| Formula | Symmetry | Case | Theory | Remark | Result | experiment |
|---|---|---|---|---|---|---|
| CuZnGaSe₃ | Cm, no. 8 | temperature: 600, bands: hse06, carriers: electrons, doping: 19 | derived from AMSET without the carriers' screening of phonons (r2SCAN's bands fitted to HSE06's, with spin-orbit coupling), and from the phonons' Boltzmann equation (r2SCAN+rVV10) | - | maximum n-type thermoelectric figure of merit at 600 K (κL scaled from 300 K) 0.092 | - |
| Ti₈O₁₃ | P1̄, no. 2 | - | r²SCAN | - | formation energy from the elements -3.14 eV per atom | - |
| brannerite-type ZnV₂O₆ | C2/m, no. 12 | - | r2SCAN, of the electrons alone, at long wavelengths | - | Δn 0.273; optical refractive index 2.305 | - |
| MgGa₂GeN₄ | I4̄2m, no. 121 | - | G0W0 with the Wannier-Mott model (from r2SCAN) | - | energy of the lowest-lying direct excitonic state at the G₀W₀+BSE level 3.71 eV | - |
| BaMo₂(PO₄)₃ | Cc, no. 9 | - | r2SCAN+U | - | decomposition energy ΔEd (compound minus competing phases) 15 meV per atom | - |
| LaAgF₄ | P4/mmm, no. 123 | - | r²SCAN | - | density ρ 5.61 g/cm3; decomposition energy ΔEd (compound minus competing phases) 58 meV per atom; atomization energy per atom 5.05 eV per atom | - |
| Na₃Sn₄S₈ | C2/m, no. 12 | - | r2SCAN+rVV10 | - | formation energy from the elements -0.78 eV per atom | - |
| fingerite (Cu₁₁V₆O₂₆) | - | - | Boltzmann equation in r2SCAN+U | - | wave-like tunneling fraction of the lattice thermal conductivity at 300 K from the Boltzmann transport equation with r2SCAN+U 32.90 %; r2SCAN+U BTE mode-averaged phonon linewidth normalized by frequency at 300 K 3.86 % | - |
| CuFeCr₄Se₈ | F4̄3m, no. 216 | - | r²SCAN | without scattering by electrons or spins | phononic thermal conductivity κph parallel to the crystallographic a axis at 300 K from the BTE at the r2SCAN level 10.00 W/m-K; b-axis κl at T = 300 K obtained by solving the BTE with the r²SCAN functional 10.00 W/m-K; phonon thermal conductivity along the c axis at 300 K from r2SCAN Boltzmann transport calculations 10.00 W/m-K; Tr(κL)/3 of the isotopically pure material at 300 K (BTE, r2SCAN functional) 10.20 W/m-K; lattice thermal conductivity along the most conductive direction at 300 K (BTE, r2SCAN) 10.00 W/m-K | - |
| SrZn₂O₃ | Immm, no. 71 | - | r²SCAN | without LO-TO splitting | top zone-centre optical mode 585 cm-1 | - |
| SrAg₈Al₄ | I4/mmm, no. 139 | - | r²SCAN | - | density ρ 7.44 g/cm3; decomposition energy ΔEd (compound minus competing phases) -8 meV per atom; atomization energy per atom 3.19 eV per atom; DOS(EF) 0.28 per eV per atom | - |
| CsCl-type NiGa | - | spin-orbit: if heavy | anisotropic Eliashberg theory in r2SCAN | - | anisotropic Eliashberg Tc with the r2SCAN functional (incl. SOC correction, if any) 1.3 K | - |
| Bi2Ga4O9 | Pbam | gap: own, wavelength: 580, thickness: 500 | r2SCAN with independent particles and r2SCANh's gap, at 580 nm | - | n at 580 nm (for ħω < direct Eg) 2.076; double refraction at 580 nm (if that is longer than the direct-gap wavelength) 0.030 | - |
| MgFeSi₂O₆ | C2/c, no. 15 | - | r2SCAN+U | - | formation energy from the elements -2.80 eV per atom | MgFeSi2O6 (hypersthene, Pbca): formation enthalpy = -658.6 kcal/mol, or -2.856 eV/atom |
| La₂OSe₂ | P2₁/c, no. 14 | - | perturbation theory (r2SCAN) | - | clamped-ion permittivity ε∞ used for AMSET transport calculations 6.4 | - |
| L21 Co₂FeGe | - | - | revTPSS | - | magnetic moment per atom 1.44 Bohr magnetons per atom | saturation moment per atom = 1.427 μB (polycrystal, 1.8 K, VSM) |